zinc-blende gallium arsenide, +1.2% strain applied along the [111] axis
functional: PET-OMat-S+D3(BJ) (machine-learned potential)
lowest optical-branch frequency at the BZ center (negative for an imaginary mode): 258.9 cm-1

Hg2SnPbAs4 (I-42m)
functional: PBEsol
E_f: 0.08 eV atom⁻¹

CsAcS2 (R-3m)
functional: r2SCAN
ε∞ (isotropic average): 4.110
long-wavelength refractive index n∞ averaged over polarisation directions: 2.027
signed birefringence (nε − nω): -0.140

ZrTiZn10 (C2/m)
functional: PBEsol
average volume per atom: 14.8 Å^3/atom

Sc2Te2Se (Cc), [010]–[001] shear strain: +3%
functional: r2SCAN
strain energy per atom: 2.899 meV/atom
shearing stress: 1.088 GPa

Lu2C3N6 (R32), +2.25% isotropic strain within the (10-10) plane
functional: r2SCAN
remark: without LO-TO splitting
highest-frequency Γ mode without LO–TO splitting: 2065 cm-1
lab value: unstrained Lu2C3N6 (R-3c): highest zone-centre phonon 2080 cm⁻¹ (infrared)

Nb2MoPt (P4/mmm), keeping the Nb2MoCu lattice
functional: PBEsol
computed energy band gap: 0.00 eV

Cs2MoO2S2 (C2/c)
functional: LDA
remark: doubtful: it includes the strain energy of another functional's geometry
E_f: -1.73 eV atom⁻¹